When a neutral Si vacancy in ThSi2 (P6/mmm) (24-atom cell, Si-rich) is calculated with PBEsol, the formation energy E<sub>f</sub> is 0.6 eV.

When the neutral selenium vacancy (site 4 of 4) in ordered ZrS<sub>0.4</sub>Se<sub>1.6</sub> (C2/m) (supercell size: 30 atoms, reference: pure elements) is calculated with r2SCAN+D3(BJ), the formation energy E<sub>f</sub> is 3.6 eV.

We ran r2SCAN on a CuMgP(110) slab (F-43m) (8.2 Å slab) and found that its calculated E<sub>g</sub>^dir is 0.595 eV.

When Co substituting for Pd in SmPdP (P63/mmc) (1 in 8) is calculated with MACE-MPA-0 (machine-learned potential), the substitution energy is 0.7 eV.

When AlB<sub>2</sub>NSb<sub>2</sub> (Cm) is calculated with LDA (remark: doubtful: the average over energy may be far from the value at the Fermi level itself, and can even change the other way), the density of states N(E) averaged over approximately E<sub>F</sub> ± 0.4 eV is 0.101 states/eV per atom.

We ran mTASK on an AlAuS<sub>2</sub>(101) slab (P4<sub>2</sub>/m) (4.2 Å slab) and found that its IP is 5.9 eV.

When Sr<sub>3</sub>SeTe<sub>2</sub> (Immm) is calculated with SevenNet-l3i5 (machine-learned potential) (remark: without LO-TO splitting), the maximum zone-center phonon frequency (no LO-TO splitting) is 118 cm^-1.

We ran PBEsol on vanadium replacing chromium (site 2 of 5) in Cr<sub>5</sub>Nb<sub>3</sub>N<sub>4</sub> (P4mm) (1/20 substitution) (remark: doubtful) and found that its density of states N(E) averaged over approximately E<sub>F</sub> ± 0.4 eV is 0.433 states/eV per atom, its degree of spin polarisation around E<sub>F</sub> is 5.12 %, its net spin magnetic moment per cell is 6.687 μB and its maximum atom-resolved spin moment is 1.961 μB.

We ran r2SCAN+D3(BJ) on W4S6TeSe (Pm) (remark: doubtful) and found that its m<sub>e</sub>* is 0.67 mₑ.

We ran r2SCAN+rVV10 on Al<sub>2</sub>Pd<sub>4</sub>Mg<sub>3</sub> (P-3m1) (remark: doubtful: it includes the strain energy of another functional's geometry) and found that its ΔE<sub>f</sub> is -0.7 eV per atom.

We ran HSE06 on a neutral aluminum-on-platinum antisite defect in Al<sub>3</sub>PtCa<sub>2</sub> (P6<sub>3</sub>/mmc) (36-atom supercell) and found that its density of states N(E) averaged over approximately E<sub>F</sub> ± 0.4 eV is 0.267 states/eV per atom.

When a Sn<sub>4</sub>AuPd<sub>6</sub>Cu(10-10) slab (P-3m1) (11.7 Å slab) is calculated with PBEsol, the work function φ is 4.6 eV.

We ran PBEsol on MnCu2Al Heusler alloy (Fm-3m) and found that its density of states N(E) averaged over approximately E<sub>F</sub> ± 0.4 eV is 0.375 states/eV per atom, its degree of spin polarisation around E<sub>F</sub> is -13.74 % and its maximum atom-resolved spin moment is 3.336 μB. In experiments on it, the ordered moment is 3.7 μB (for Mn, 77 K, neutron diffraction).

When Al<sub>3</sub>Ni<sub>5</sub> (Cmmm) is calculated with SOGGA11 (remark: doubtful: it includes the strain energy of another functional's geometry), the ΔE<sub>f</sub> is -0.5 eV per atom.

We ran HSE06 on the (001) surface of Ti3V2N4 (C2/m) (6.2 Å film) and found that its work function φ is 3.9 eV.

We ran PET-MAD-S 1.6 (machine-learned potential) on tin replacing germanium in HgAg<sub>2</sub>GeSSe<sub>3</sub> (Cm) (1/4 substitution) and found that its substitution energy is -0.2 eV.

We ran PBEsol on the (110) surface of Ti3AuAl2 (P4/mmm) (6.0 Å film) and found that its surface energy σ is 1.9 J/m2.

When lead replacing copper (site 1 of 2) in enargite Cu<sub>3</sub>AsS<sub>4</sub> (1/12 substitution) is calculated with PBEsol, the substitution energy is 0.9 eV.

When WNbTaHfSi<sub>2</sub> (Cm) is calculated with PBEsol, the density of states N(E) averaged over approximately E<sub>F</sub> ± 0.4 eV is 0.633 states/eV per atom, the G<sub>H</sub> is 110.5 GPa, the Young's modulus (Voigt–Reuss–Hill average) is 282.4 GPa, the excess enthalpy over a mechanical mixture of Fmm2 HfTa<sub>2</sub>WSi<sub>2</sub> and Fmm2 HfNb<sub>2</sub>WSi<sub>2</sub> is -1.119 meV/atom, the ν<sub>VRH</sub> is 0.278 and the isotropic aggregate V<sub>P</sub> is 5.470 km s⁻¹.

When the neutral zirconium vacancy in Al<sub>3</sub>Au<sub>2</sub>IrZrHf<sub>2</sub> (Amm2) (36-atom supercell) is calculated with r2SCAN, the density of states N(E) averaged over approximately E<sub>F</sub> ± 0.4 eV is 0.518 states/eV per atom.

When Fe substituting for Si in orthorhombic Ba2SiO4 (Pnma) (1 in 4) is calculated with MN15, the calculated largest E<sub>g</sub> near the Fermi energy is 4.271 eV, the calculated HOMO-LUMO energy gap ΔE<sub>HL</sub> is 4.271 eV, the net spin magnetic moment per cell is 4 μB and the maximum atom-resolved spin moment is 3.152 μB.

When a nanosheet of ordered W<sub>0.2</sub>Mo<sub>0.8</sub>Se<sub>2</sub> (Cm) (layer count 2) is calculated with rVV10, the cleaving energy is 0.5 J/m2.

We ran r2SCAN+D4 on a Cu<sub>4</sub>Au(010) slab (Immm) (5.3 Å slab) and found that its surface energy σ is 1.8 J/m2. Experiment gives Cu0.8Au0.2 (alloy) a mean surface energy of 1.16 J/m² (1123 K).

We ran GW (G0W0@PBEsol) on the neutral magnesium self-interstitial in ZnCd<sub>5</sub>Mg<sub>2</sub>S<sub>8</sub> (Cm) (32-atom supercell) and found that its calculated largest E<sub>g</sub> near the Fermi energy is 1.490 eV and its calculated HOMO-LUMO energy gap ΔE<sub>HL</sub> is 1.490 eV.